First-principles data

Ga3InSb2As2 [#156], +3.6% uniaxial strain parallel to [1-100] / PBEsol+D3(BJ) / calculated bandgap: 0.00 eV
Al5RhZr [#123], -2.4% biaxial strain parallel to (100) / PBEsol+DMFT / calculated bandgap: 0.00 eV
CS2 [Cmce] / rVV10 / calculated bandgap: 2.67 eV
C5H9Cl4Hg2NO2 [#1] / LDA / calculated bandgap: 2.95 eV
Au3Cu7 [C2/m], +1.2% uniaxial strain along [100] / HSE / calculated bandgap: 0.00 eV
Pb2TiCaO6 [#99], -0.75% biaxial strain parallel to (001) / GGA-PBEsol / calculated bandgap: 0.60 eV
Sr3Rh7Cu2 [R-3m], at 5 GPa / optB88-vdW / calculated bandgap: 0.00 eV
H-phase AlTi2N, +1.6% axial strain along [0001] at fixed cross-section / GGA-PBEsol / calculated bandgap: 0.00 eV [measured: unstrained AlTi2N (MAX phase, P63/mmc): band gap = 0 eV (a metal, no gap)]
CsPH [P1] / RS-DDH / calculated bandgap: 3.72 eV
GaIn3P4 [#38], under biaxial strain of +2.25% in the (001) plane, other dimensions fixed / HSE06@PBE / calculated bandgap: 0.99 eV [measured: In0.75Ga0.25P (P63mc): band gap = 1.6 eV (nanostructure, 10 K, photoluminescence assigned to band-to-band emission)]
NbLaCa2O6 [#12] / GW (G0W0@r²SCAN) / calculated bandgap: 4.68 eV
Al8Pt6Si [#148], in the Pt6Ga8Si lattice / SCAN+rVV10 / calculated bandgap: 0.00 eV
gamma-MnS [#186], external pressure of 0.5 GPa / PBEsol+DMFT (remark: not the ground state) / calculated bandgap: 1.40 eV
Hg3CdS4 [#121] / r²SCANh / calculated bandgap: 0.73 eV
Al4AgNi [#156] / PBEsol+SOC / calculated bandgap: 0.00 eV
TiZr2S2Se4 [#156], +2% biaxial strain parallel to (0001) / vdW-DF3-opt1 (remark: doubtful: the gap is so narrow that the bands may be crossed or inverted) / calculated bandgap: 0.12 eV
HgCdBeSe3 [#156], -1% biaxial strain parallel to (0001) / ωB97X / calculated bandgap: 5.61 eV
GaIn6P2Sb5 [#160], external pressure of 1.5 GPa / HSE / calculated bandgap: 0.00 eV
Ag2YNaCl6 [#146], external pressure of 6 GPa / DD-RSH-CAM / calculated bandgap: 6.12 eV
rock-salt MgS [#225] / GW (G0W0@PBE) / calculated bandgap: 4.05 eV
MoFeSr2O6 [#123], P4/mmm atomic arrangement with 33% mixed pairs / BEEF-vdW / calculated bandgap: 0.00 eV [measured: MoFeSr2O6 (double perovskite, P4/mmm): band gap = 0 eV (metallic, no gap)]
BiScPb2O6 [#148], -0.75% uniaxial strain parallel to [0001] / r²SCAN / calculated bandgap: 1.79 eV
weberite-type NbLa3O7 [#62], -1.2% biaxial strain parallel to (100) / GGA-PBEsol / calculated bandgap: 2.94 eV [measured: unstrained NbLa3O7 (phase not stated): band gap = 3.9 eV (powder)]
Be2SrNa2F8 [#166] / optPBE-vdW / calculated bandgap: 7.23 eV